DFT results

According to HSE06, hexagonal Sc₃ZnC [P6₃/m] (on the lattice of Sc3ZnO) has a density of states within about 0.2 eV of the Fermi energy of 0.518 states/eV per atom.
At the PBEsol level, Ti2ZnGa [P4/mmm] shows a V/N of 14.9 Å3/atom.
According to r2SCAN, monoclinic Na₂TlInCl₄ [P2/m] has a Cl-site bond length averaged over the 6 nearest neighbours of 3.013 Å.
According to r2SCAN, monoclinic Au₂SbSe [Cm] has a density of states within about 0.4 eV of the Fermi energy of 0.368 states/eV per atom and a maximum zone-centre phonon frequency ω_max of the modelled cell of 148.3 cm^-1.
According to HSE06, monoclinic ordered CdS₀.₂₅Se₀.₅Te₀.₂₅ [P2/m] has a V/N of 23.6 Å3/atom.
According to rev-vdW-DF2, Mn3PtC [P-4m2] (remark: doubtful: it includes the strain energy of another functional's geometry) has a formation enthalpy of -0.16 eV/atom.
According to r2SCAN, rhombohedral ordered Mg₀.₅Cd₀.₅SnO₃ [R3] has a me* of 0.25 mₑ.
At the r2SCAN level, orthorhombic GaAl₅P₃Sb₃ [Pmm2] (remark: without LO-TO splitting) shows a highest Γ-point phonon frequency of 424 cm^-1.
At the PBEsol level, BaAgBiSe3 [P21/m] (remark: doubtful) shows a static εr of 29.3.
When BiSBr (Pnma) is measured, the band gap is 1.95 eV (experimental value quoted from Springer Materials). According to LDA, monoclinic BiSBr [P2₁/m] has a theoretical E_gap of 1.31 eV.
According to OFR2, tetragonal ordered Mg₀.₅Zn₀.₅S [P-4m2] (+2% biaxial strain in the (001) plane) has a theoretical minimum direct band gap of 2.645 eV.
According to r²SCAN+rVV10, monoclinic ScSb₃Se₄Te₂ [Pm] has a me* of 0.56 mₑ.